Computed values

With DFT-PBEsol, we obtain for orthorhombic ordered In₀.₄Al₀.₆Sb (Imm2, #44) (remark: without LO-TO splitting) a top optical phonon of 307 cm⁻¹.
Calculations on rhombohedral Cd1 In2 O6 Zn2 (R3m, #160) (at a pressure of 10 GPa) with Hartree-Fock (remark: without LO-TO splitting) yield a top optical phonon of 757 cm⁻¹.
Calculations on rhombohedral Be3 Mg1 S2 Se2 (R3m, #160) with SevenNet-l3i5 (machine-learned potential) (remark: without LO-TO splitting) yield a top optical phonon of 654 cm⁻¹.
Calculations on monoclinic Al2 As1 Ga2 N3 (Cm, #8) with DFT-PBEsol (remark: without LO-TO splitting) yield a top optical phonon of 651 cm⁻¹.
Calculations on H5NBr2 (Imm2) with PBEsol+D3(BJ) (remark: without LO-TO splitting) yield a top optical phonon of 3091 cm⁻¹.
Calculations on rhombohedral Bi4 Cd1 Ga4 Te1 (R3m, #160) ((11-20) in-plane biaxial strain of -1.5%) with PET-OMat-S+D3(BJ) (machine-learned potential) (remark: without LO-TO splitting) yield a top optical phonon of 197 cm⁻¹.
Calculations on tetragonal Cu1 Pd2 Sc1 (I4/mmm, #139) with PET-OMat-S (machine-learned potential) (remark: without LO-TO splitting) yield a top optical phonon of 224 cm⁻¹.
With DFT-PBEsol, we obtain for rhombohedral C1 Ca1 N2 (R-3m, #166) (remark: without LO-TO splitting) a top optical phonon of 2074 cm⁻¹. Experiment gives it a highest zone-centre phonon of 2031 cm⁻¹ (powder, IR absorption).